Formula; Space group; Case; Theory; Result; measured
TaSi5C6; P3m1, trigonal; -; GFN1-xTB (tight binding); mean atomic volume 11.7 Å3/atom; -
Pb4SSe3; Imma; -; PET-MAD-S 1.6 (machine-learned potential); mean atomic volume 28.9 Å3/atom; -
w-aluminum nitride; -; +1.2% uniaxial strain along [0001]; SevenNet-0 (machine-learned potential); mean atomic volume 10.7 Å3/atom; unstrained AlN (P63mc): volume = 10.43 Å³/atom (diffraction)
rock-salt MgS; Fm-3m; -; PBE; calculated energy gap 2.82 eV; -
Cu2MnSnSe4; Amm2; -; CHGNet 0.3.0 (machine-learned potential); energy relative to the I-42m ordering 16.61 meV atom⁻¹; -
MgZnGa4O8; F-43m; -; PW91; E_form -2.00 eV per atom; -
Al2Pt4CoMn; R-3m, rhombohedral; at 10 GPa; LDA; net magnetic moment μ 0.68 Bohr magnetons per atom; -
YLa5O9; R3, rhombohedral; +2.4% biaxial strain in the (0001) plane; PBE; "lattice parameter a 6.910 Å; unit-cell parameter c 17.88 Å; ρ_calc 6.248 g cm⁻³; nearest-neighbor distance averaged over all atoms 2.392 Å; smallest first-neighbour distance of lanthanum 2.350 Å; longest center-to-vertex distance in the La coordination polyhedron 2.801 Å"; -